Computed values

1. HfPtS2Se2 (space group Pm): optB88-vdW average volume per atom 22.1 Å3/atom
2. A15 Zr3Au (space group Pm-3n, #223): EAM (force field) average volume per atom 23.0 Å3/atom; vs measured: volume = 20.64 Å³/atom (diffraction)
3. orthorhombic tridymite (SiO2) (space group C2221): GGA-PBE average volume per atom 15.7 Å3/atom; vs measured: volume = 15.08 Å³/atom (diffraction)
4. CuAlF4 (copper aluminum fluoride) (space group Cmmm, #65): BLYP average volume per atom 13.3 Å3/atom
5. CrVO4-type InPO4 (space group Cmcm): CHGNet 0.3.0 (machine-learned potential) average volume per atom 12.7 Å3/atom; vs measured: volume = 11.75 Å³/atom (diffraction)
6. ZrTiP2Cl2 (space group Pm): rVV10 average volume per atom 22.6 Å3/atom
7. D024 TiNi3: EAM (force field) average volume per atom 12.3 Å3/atom; vs measured: volume = 11.67 Å³/atom (diffraction)
8. ordered Ge0.75Sn0.125Si0.125 (space group Pm, #6): GFN1-xTB (tight binding) average volume per atom 24.8 Å3/atom
9. Hg1 Mn1 S1 Se1 (space group P3m1, #156): SevenNet-0 (machine-learned potential) average volume per atom 26.7 Å3/atom
10. Bi1 Fe1 O6 Pb1 Ti1 (space group Imm2, #44): MACE-MPA-0 (machine-learned potential) average volume per atom 14.3 Å3/atom
11. FeCoNi2B2 (iron cobalt nickel boride) (space group Fmm2, #42): GGA-PBEsol average volume per atom 8.5 Å3/atom
12. KAg2NbS4 (potassium silver niobium sulfide) (space group I-42m, #121): MACE-MPA-0 (machine-learned potential) average volume per atom 26.6 Å3/atom
13. SrPd2Ge2 (strontium palladium germanide) (space group I4/mmm, #139): r2SCAN meta-GGA average volume per atom 19.9 Å3/atom
14. intermetallic RhNiAl2 (space group P4/mmm, #123): GGA-PBEsol average volume per atom 12.5 Å3/atom
15. TaNO (space group C2/m): PET-OMat-S (machine-learned potential) average volume per atom 13.7 Å3/atom; vs measured: volume = 13.51 Å³/atom (diffraction)
16. GaSb (gallium antimonide): PET-OMat-S (machine-learned potential) average volume per atom 30.0 Å3/atom
17. TaNbC2 (space group R-3m): PET-OMat-S (machine-learned potential) average volume per atom 11.3 Å3/atom
18. CsRbNa2H4O4 (space group Cm): SevenNet-0 (machine-learned potential) average volume per atom 17.8 Å3/atom
19. Cl3 I1 Tl2 Zn1 (space group P2_1, #4): AM05 average volume per atom 31.2 Å3/atom
20. L10 AgAu: PET-OMat-S (machine-learned potential) average volume per atom 17.8 Å3/atom
21. ordered Zr0.5Ti0.5N (space group P4/mmm, #123): PET-MAD-S 1.6 (machine-learned potential) average volume per atom 11.0 Å3/atom
22. Th3Ge2 (thorium germanide) (space group P4/mbm, #127): GGA-PBEsol average volume per atom 25.5 Å3/atom; vs measured: volume = 26.51 Å³/atom (diffraction)
23. NaBiS2 (space group R-3m): MACE-MPA-0 (machine-learned potential) average volume per atom 24.5 Å3/atom
24. ScGaAlInO6 (space group R3): r2SCAN meta-GGA average volume per atom 10.4 Å3/atom